Calculated properties

FeCoPdNi [P4mm] by EAM (force field) => shear modulus (VRH average) 47.17 GPa, polycrystalline Young's modulus (Hill) 129.4 GPa, C11 177.8 GPa, C12 159.4 GPa, C13 158.8 GPa, C33 202.8 GPa
CoNi₃Cu₂Sn₆ [P3̄m1] by MACE-MPA-0 (machine-learned potential) => shear modulus (VRH average) 38.11 GPa, polycrystalline Young's modulus (Hill) 100.8 GPa, C11 136.0 GPa, C12 84.32 GPa, C13 63.06 GPa, C33 156.2 GPa
willemite-II Si₃N₄ [I4̄3d] by rev-vdW-DF2 => shear modulus (VRH average) 149.4 GPa, polycrystalline Young's modulus (Hill) 372.9 GPa, C11 364.7 GPa, C12 188.0 GPa, C44 212.4 GPa; vs measured: Si3N4 (P63/m): Young's modulus = 300 GPa (ceramic, hot-pressed tool material); Si3N4 (phase not stated): shear modulus = 123 GPa
h-BN, P63/mmc before relaxation by rev-vdW-DF2 => shear modulus (VRH average) 92.92 GPa, polycrystalline Young's modulus (Hill) 227.8 GPa, relative energy vs. the P6̄m2 polymorph 2.37 meV per atom; vs measured: Young's modulus = 35 GPa (hexagonal, ceramic, hot-pressed, perpendicular direction); BN (zincblende, F-43m): shear modulus = 410 GPa (ceramic, resonance ultrasound spectroscopy with micromechanics correction)
body-centered cubic Mo by PET-MAD-S 1.6 (machine-learned potential) => shear modulus (VRH average) 102.0 GPa, polycrystalline Young's modulus (Hill) 256.1 GPa, C11 309.4 GPa, C12 106.3 GPa, C44 102.4 GPa, ν_VRH 0.255; vs measured: shear modulus = 116 GPa (bcc), Young's modulus = 330 GPa (bcc), C11 = 463.7 GPa (bcc, 298 K), C12 = 172.7 GPa (single crystal), C44 = 110 GPa (bcc, single crystal, 298 K), Poisson's ratio = 0.31 (293 K)
Cd₄HgSe₅ [Cm] by MACE-MPA-0+D3(BJ) (machine-learned potential) => shear modulus (VRH average) 10.91 GPa, polycrystalline Young's modulus (Hill) 30.22 GPa
Pt₂Hg₃Sn [R3m] by PET-MAD-S 1.6 (machine-learned potential) => shear modulus (VRH average) 10.11 GPa, polycrystalline Young's modulus (Hill) 29.24 GPa, C11 107.4 GPa, C12 89.43 GPa, C13 82.51 GPa, C33 100.7 GPa
Si-XII by spline MEAM (force field) (remark: doubtful) => shear modulus (VRH average) 83.36 GPa, polycrystalline Young's modulus (Hill) 214.1 GPa, relative energy vs. the Cmcm polymorph -35.09 meV per atom, ν_VRH 0.284, estimated Vickers hardness (empirical correlation) 12.59 GPa, longitudinal sound velocity v_l (polycrystalline) 10.10 km s⁻¹; vs measured: Si (Fd-3m): shear modulus = 66.5 GPa, Young's modulus = 162 GPa, Poisson's ratio = 0.28 (298 K), microindentation hardness = 1150 kgf/mm², longitudinal speed of sound = 9.04 km/s
Mg3Zn2O5 [R-3m] by rigid-ion Morse (force field) => shear modulus (VRH average) 105.4 GPa, polycrystalline Young's modulus (Hill) 263.8 GPa, C11 320.4 GPa, C12 107.7 GPa, C13 101.9 GPa, C33 326.4 GPa
ScNbCo₂Sn₂ [R3m] by PET-OMat-S (machine-learned potential) => shear modulus (VRH average) 39.98 GPa, polycrystalline Young's modulus (Hill) 107.3 GPa, C11 164.4 GPa, C12 86.72 GPa, C13 93.82 GPa, C33 144.8 GPa
zinc-blende GaP by DFT-PBEsol => shear modulus (VRH average) 52.96 GPa, polycrystalline Young's modulus (Hill) 131.9 GPa, C11 135.8 GPa, C12 61.61 GPa, C44 67.21 GPa; vs measured: shear modulus = 55.3 GPa (isotropic average of measured elastic constants), Young's modulus = 140 GPa, C11 = 140.5 GPa (zinc blende, 300 K), C12 = 62.03 GPa (zinc blende, 300 K), C44 = 70.47 GPa (single crystal, 300 K)
FePt₅ [P3̄m1] by EAM (force field) => shear modulus (VRH average) 65.50 GPa, polycrystalline Young's modulus (Hill) 181.0 GPa, C11 377.5 GPa, C12 223.8 GPa, C13 196.4 GPa, C33 326.0 GPa
Y2Ni2BiSb [R3m] by PET-OMat-S (machine-learned potential) => shear modulus (VRH average) 55.01 GPa, polycrystalline Young's modulus (Hill) 135.2 GPa, C11 155.1 GPa, C12 45.19 GPa, C13 50.73 GPa, C33 145.5 GPa
Ga3AsSb2 [I-4m2] by PBE+D3 (remark: doubtful) => shear modulus (VRH average) 31.02 GPa, polycrystalline Young's modulus (Hill) 77.91 GPa, C11 97.48 GPa, C12 23.52 GPa, C13 38.25 GPa, C33 83.39 GPa
In₅ScN₆ [Pmm2] by DFT-PBE => shear modulus (VRH average) 49.32 GPa, polycrystalline Young's modulus (Hill) 130.7 GPa, ν_VRH 0.325, longitudinal sound velocity v_l (polycrystalline) 5.561 km s⁻¹, transverse sound velocity v_t of the polycrystalline aggregate 2.831 km s⁻¹
RuP₂ [Pnnm], lattice parameters set to RuAs₂ values by DFT (LDA) => shear modulus (VRH average) 108.8 GPa, polycrystalline Young's modulus (Hill) 233.8 GPa, ν_VRH 0.075, longitudinal sound velocity v_l (polycrystalline) 6.598 km s⁻¹, transverse sound velocity v_t of the polycrystalline aggregate 4.472 km s⁻¹
YInN₂ [P3m1] by DFT-PBEsol => shear modulus (VRH average) 94.49 GPa, polycrystalline Young's modulus (Hill) 239.6 GPa, frequency of the highest optical mode at Γ in the computed cell 570.8 cm⁻¹, configurational energy (P3̄m1 ordering taken as zero) -8.020 meV per atom, ν_VRH 0.268, longitudinal sound velocity v_l (polycrystalline) 6.444 km s⁻¹
Al₅P₃As₂ [Cm] by PET-OMat-S (machine-learned potential) => shear modulus (VRH average) 43.33 GPa, polycrystalline Young's modulus (Hill) 109.2 GPa, ν_VRH 0.260, estimated Vickers hardness (empirical correlation) 6.543 GPa, longitudinal sound velocity v_l (polycrystalline) 6.827 km s⁻¹, transverse sound velocity v_t of the polycrystalline aggregate 3.888 km s⁻¹
MnFeCo2Ni4 [Pmm2] by MACE-MPA-0 (machine-learned potential) => shear modulus (VRH average) 91.30 GPa, polycrystalline Young's modulus (Hill) 234.0 GPa, ν_VRH 0.282, longitudinal sound velocity v_l (polycrystalline) 5.937 km s⁻¹, transverse sound velocity v_t of the polycrystalline aggregate 3.274 km s⁻¹, θ_D from elastic constants 484.1 K
AgLiClBr [P3m1] by PET-OMat-S (machine-learned potential) => shear modulus (VRH average) 5.01 GPa, polycrystalline Young's modulus (Hill) 14.07 GPa, C11 29.80 GPa, C12 20.86 GPa, C13 20.09 GPa, C33 36.16 GPa
cubic perovskite BaNbO3 [Pm-3m] by MACE-MPA-0 (machine-learned potential) => shear modulus (VRH average) 71.47 GPa, polycrystalline Young's modulus (Hill) 186.1 GPa, C11 287.0 GPa, C12 90.88 GPa, C44 57.71 GPa, ν_VRH 0.302
Zn₃Bi₂S₂Cl₈ [C2/m] by PET-OMAD-S+D3(BJ) (machine-learned potential) => shear modulus (VRH average) 16.15 GPa, polycrystalline Young's modulus (Hill) 42.61 GPa, ν_VRH 0.319
CuAu-ordered Ga₂SbAs [P4̄m2] by DFT-r2SCAN => shear modulus (VRH average) 38.60 GPa, polycrystalline Young's modulus (Hill) 95.57 GPa, C11 117.7 GPa, C12 21.46 GPa, C13 42.47 GPa
In₃P₂As [I4̄m2] by DFT-PBEsol => shear modulus (VRH average) 30.35 GPa, polycrystalline Young's modulus (Hill) 78.40 GPa, C11 110.1 GPa, C12 28.69 GPa, C13 49.59 GPa
cubic perovskite CaTiO₃ by PET-MAD-S 1.6+D3(BJ) (machine-learned potential) => shear modulus (VRH average) 116.4 GPa, polycrystalline Young's modulus (Hill) 290.7 GPa, C11 373.8 GPa, C12 102.0 GPa, C44 105.0 GPa; vs measured: CaTiO3 (perovskite, Pnma): shear modulus = 104 GPa
NbAs [I41md] by DFT-PBEsol => shear modulus (VRH average) 94.79 GPa, polycrystalline Young's modulus (Hill) 241.5 GPa, C11 293.6 GPa, C12 155.0 GPa, C13 120.8 GPa, C33 238.6 GPa
GeSSe [P3m1] by DFT (LDA) => shear modulus (VRH average) 20.91 GPa, polycrystalline Young's modulus (Hill) 54.35 GPa, C11 127.7 GPa, C12 59.05 GPa, C13 23.34 GPa, C33 36.61 GPa
TaO₂ [Pa3̄] by SevenNet-l3i5 (machine-learned potential) => shear modulus (VRH average) 24.73 GPa, polycrystalline Young's modulus (Hill) 71.65 GPa, C11 288.0 GPa, C12 204.0 GPa, C44 17.10 GPa, ν_VRH 0.449
Nb4CN3 [Pmn21] by PET-MAD-S 1.6 (machine-learned potential) => shear modulus (VRH average) 185.6 GPa, polycrystalline Young's modulus (Hill) 452.0 GPa, frequency of the highest optical mode at Γ in the computed cell 704.0 cm⁻¹, configurational energy (Pmm2 ordering taken as zero) 6.027 meV per atom, ν_VRH 0.218, longitudinal sound velocity v_l (polycrystalline) 7.952 km s⁻¹
GaAl₂P₂Sb [Imm2] by PET-OMat-S (machine-learned potential) => shear modulus (VRH average) 37.11 GPa, polycrystalline Young's modulus (Hill) 93.75 GPa
Cd3ZnTe4 [P-43m] by DFT-PBEsol => shear modulus (VRH average) 16.19 GPa, polycrystalline Young's modulus (Hill) 43.22 GPa, C11 56.82 GPa, C12 36.96 GPa, C44 22.47 GPa
ScInN₂ [P4/mmm] by DFT-PBE => shear modulus (VRH average) 111.5 GPa, polycrystalline Young's modulus (Hill) 276.5 GPa, C11 354.2 GPa, C12 66.90 GPa, C13 120.1 GPa